Experimentally, MgZnO2 (alloy, P63mc) has a band gap of 4.5 eV (film). HSE06@PBE predicts that MgZnO2 (R-3m) (-2.25% uniaxial strain along [0001]) has a calculated direct gap Eg,dir of 4.930 eV. As measured, Se (P3221) at ambient pressure has a smallest direct gap of 1.95 eV (at an unstated temperature). DFT (LDA) predicts that trigonal Se (P3221) (at 1.5 GPa) has a calculated direct gap Eg,dir of 0.223 eV. DFT-PBEsol gives cubic KNbO3 (Pm-3m) (+2% biaxial strain in the (001) plane, other dimensions held) a calculated direct gap Eg,dir of 2.079 eV. HSE06@PBE gives trigonal Ge2SbBiSe5 (P3m1) a calculated direct gap Eg,dir of 0.513 eV.